Experiment gives NaYS2 (R-3m) a band gap of 4.01 eV (doped, band edge in photoluminescence excitation). HSE06 hybrid DFT predicts that NaYS2 (R-3m) (at 0.5 GPa) has a calculated bandgap of 3.21 eV.
As measured, BP (F-43m) has a band gap of 2.2 eV (powder, optical spectroscopy). GW (G₀W₀@PBE) gives wurtzite BP (P63mc, No. 186) a calculated bandgap of 1.65 eV.